Simulation summary

In the lab, CeO2 (Fm-3m) shows a shear modulus of 82.7 GPa (cubic fluorite, ceramic, ultrasonic shear sound speed and XRD density), a Young's modulus of 249 GPa (fluorite, polycrystal, 298 K), a C11 of 403 GPa (fluorite, single crystal, 298 K), a C12 of 105 GPa (Brillouin scattering), a C44 of 60 GPa (Brillouin scattering) and a Poisson's ratio of 0.311 (cubic). According to PET-OMat-S (machine-learned potential), ceria (CeO2) [No. 225] has a G_Hill of 70.93 GPa, a Hill-averaged Young's modulus of 187.3 GPa, an elastic tensor component C11 of 334.8 GPa, an elastic tensor component C12 of 93.36 GPa, an elastic tensor component C44 of 48.95 GPa and a Poisson's ratio (Hill) of 0.320.